Calculated properties

We ran r2SCAN meta-GGA on KCu2Se2 (I4/mmm) and found that its magnetic moment per atom is 0.00 μB per atom. When orthorhombic GdCoGe2 (Cmcm) is calculated with r2SCAN meta-GGA, the magnetic moment per atom is 0.00 μB per atom. We ran r2SCAN meta-GGA on SrMg2Sb2 (P-3m1) and found that its magnetic moment per atom is 0.00 μB per atom. When HfZr3N (Pmn21) is calculated with r2SCAN meta-GGA, the magnetic moment per atom is 0.00 μB per atom. We ran HSE06 hybrid DFT on pyrochlore Lu2V2O7 and found that its magnetic moment per atom is 0.18 μB per atom. Experimentally, it has a net moment of 0.176 μB/atom (at 5 K, by magnetisation measurements, on a polycrystal). We ran r2SCAN+rVV10 on rhombohedral Li2Ta4O11 (R-3c) and found that its magnetic moment per atom is 0.00 μB per atom. We ran DFT-LDA on Bi8SnGe7Se20 (P3m1) and found that its magnetic moment per atom is 0.00 μB per atom. When triclinic Ag2ZnGeTe2Se2 (P1) is calculated with r2SCAN+rVV10, the magnetic moment per atom is 0.00 μB per atom.